zincblende Si0.5Ge0.5 was studied in SevenNet-l3i5 (machine-learned potential), where its volume per atom equals 21.9 Å^3/atom.
Within MACE-MPA-0 (machine-learned potential), FeP (P63/mmc) (remark: doubtful: it relaxed to a cell whose proportions differ from the given one's by over 8%) is found to have a volume per atom of 11.2 Å^3/atom. As measured, FeP (Pna21) has a volume of 11.65 Å³/atom (diffraction).
In3GaPAs3 (Pm) (-1.2% biaxial strain in the (100) plane) was studied in PET-MAD-S 1.6+D3(BJ) (machine-learned potential), where its volume per atom equals 25.6 Å^3/atom.
ordered AlP0.6As0.4 (R3m, #160) was studied in PBE, where its volume per atom equals 21.9 Å^3/atom.
hexagonal InGaO3 (P63/mmc) (+1.5% uniaxial strain along [0001]) was studied in MACE-MPA-0+D3(BJ) (machine-learned potential), where its volume per atom equals 11.9 Å^3/atom. Experiment gives unstrained InGaO3 (P63/mmc) a volume of 11.42 Å³/atom (diffraction).
Within GFN1-xTB (tight binding), ordered In0.5Ga0.5P (P3m1, #156) (ε_biax = -1.5% in the (0001) plane) is found to have a volume per atom of 23.6 Å^3/atom.
Within PBE, magnesium gold bismuth antimonide (Mg4AuBi2Sb3) (Pm, #6) (uniaxial strain ε = +2.4% along [100]) is found to have a volume per atom of 31.3 Å^3/atom.
Within r²SCAN, SnSi3C4 (P-43m) is found to have a volume per atom of 11.6 Å^3/atom.
Within PET-OMat-S (machine-learned potential), ilmenite-type NiMnO3 (ε_biax = +1.6% in the (0001) plane) is found to have a volume per atom of 10.1 Å^3/atom.
HfTaC2 (P4/mmm) was studied in PBE, where its volume per atom equals 11.8 Å^3/atom.
Within PBEsol, Ge2GaSb3Se8 (C222, #21) is found to have a volume per atom of 24.3 Å^3/atom.
niccolite (nickel arsenide) was studied in PBE, where its volume per atom equals 14.5 Å^3/atom. Measurements on it find a volume of 14.07 Å³/atom (diffraction).
Within PBE, ZnFeSSe (Cm, #8) (ε_biax = +2.4% in the (001) plane) is found to have a volume per atom of 21.7 Å^3/atom.
Within PBE+U, nickel zirconium niobium oxide (NiZrNb2O8) (P2, #3) is found to have a volume per atom of 12.0 Å^3/atom.
BiCrO3 (R32) was studied in r²SCAN, where its volume per atom equals 12.8 Å^3/atom. In experiments on BiCrO3 (C2/c), the volume is 11.78 Å³/atom (7 K, diffraction).
Within PET-MAD-S 1.6 (machine-learned potential), Ag2ClBr (R-3m) is found to have a volume per atom of 22.8 Å^3/atom.
intermetallic SrHg2 (P6/mmm, #191) was studied in r²SCAN, where its volume per atom equals 28.9 Å^3/atom. When it is measured, the volume is 27.13 Å³/atom (diffraction).
Within PET-OMAD-S (machine-learned potential), rock-salt SrSe (Fm-3m) is found to have a volume per atom of 29.7 Å^3/atom. In experiments on SrSe (Fm-3m), the volume is 30.23 Å³/atom (diffraction).
hafnium tin oxide (HfSnO4) (P21/m, #11) was studied in PBE, where its volume per atom equals 11.9 Å^3/atom.
Within MACE-MPA-0 (machine-learned potential), Mg2GeSiO6 (R3) is found to have a volume per atom of 9.6 Å^3/atom.
intermetallic InAl2 (Cmcm, #63) was studied in PBE, where its volume per atom equals 20.9 Å^3/atom.
Within PBEsol, iron cobalt nickel germanide (FeCo3Ni3Ge) (P4mm, #99) (uniaxial strain ε = -3.6% along [100]) is found to have a volume per atom of 10.7 Å^3/atom.
sodium niobate (Pm-3m, #221) was studied in WC, where its volume per atom equals 12.2 Å^3/atom. Measurements on it find a volume of 12.24 Å³/atom (diffraction).
Within PET-OMAD-S (machine-learned potential), magnesium thallium carbide (MgTl2C2) (P-3m1, #164) is found to have a volume per atom of 16.5 Å^3/atom.